First-principles data

MnNbO<sub>4</sub> [Cmmm], Mn-site Ti (TiMn), on 1 of 4 sublattice sites by DFT (PBE) (remark: not the ground state) → total spin moment m<sub>s</sub> of the cell 13 μB, maximum atom-resolved spin moment 3.891 μB
GaAl<sub>2</sub>As<sub>3</sub> (100) surface [I-4m2], 4.0 Å thick by DFT (PBE) (remark: doubtful: it includes the strain energy of another functional's geometry) → γ<sub>surf</sub> 0.5 J m⁻²
NbWS<sub>4</sub> [R3m], Nb-site Sb (SbNb), on 1 of 4 sublattice sites by PBE+D3(BJ) → DOS within ~0.4 eV of E<sub>F</sub> 0.244 states/eV per atom
Al<sub>4</sub>PAsSb<sub>2</sub> (010) surface [Cm], 10.4 Å thick by r2SCAN meta-GGA → EA 4.4 eV
fergusonite YTaO<sub>4</sub> [C2/c] by BLYP → calculated smallest direct gap 4.130 eV [observed: band gap = 5.0 eV (transmittance)]
RhWO<sub>2</sub>S<sub>2</sub> [Cmmm] by DFT (PBEsol) → V/N 14 Å3/atom
GeBi<sub>2</sub>Sb<sub>2</sub>S<sub>7</sub> [P3m1], neutral H interstitial (H<sub>i</sub>), 36 atoms per supercell by HSE06 hybrid DFT (remark: doubtful) → total spin moment m<sub>s</sub> of the cell 0.500 μB, maximum atom-resolved spin moment 0.058 μB
Hf<sub>2</sub>TiSnS<sub>8</sub> [P2/m] by PBE+D3(BJ) → V/N 21 Å3/atom
SnO [Pmn21], sheet, 2 layers by PBEsol+D3 → calculated energy gap 2.0 eV [observed: SnO (P4/nmm): optical gap = 4.2 eV (nanostructure, 1 layer, electron energy-loss onset)]
NaSi2N3 [Cmc21], (110) surface, 4.8 Å film by DFT (PBE) → EA 1.4 eV
Zn<sub>3</sub>SSe<sub>2</sub> [P3m1], neutral Cu interstitial (Cu<sub>i</sub>), 24-atom cell, chemical potentials of the pure elements by r2SCAN meta-GGA (remark: doubtful: it includes the strain energy of another functional's geometry) → E<sub>form</sub> 2.8 eV
In<sub>3</sub>GaSb<sub>4</sub> [P-43m] by SevenNet-l3i5 (machine-learned potential) → formation energy from the elements -0.1 eV atom⁻¹
LiAl3 [I4/mmm] by PET-MAD-S 1.6 (machine-learned potential) → V/N 16 Å3/atom
HfTiN [Pmn2<sub>1</sub>] by PET-MAD-S 1.6 (machine-learned potential) → V/N 14 Å3/atom
GeSiO<sub>4</sub> [P-42<sub>1</sub>m], neutral H interstitial (H<sub>i</sub>), 24-atom cell, chemical potentials of the pure elements by DFT (PBEsol) → E<sub>form</sub> 2.7 eV
In<sub>4</sub>Ga<sub>3</sub>AlN<sub>8</sub> [Cm], neutral Ga vacancy (VGa) (site 3 of 3), 32-atom cell, chemical potentials of the pure elements by r2SCAN meta-GGA → E<sub>form</sub> 7.4 eV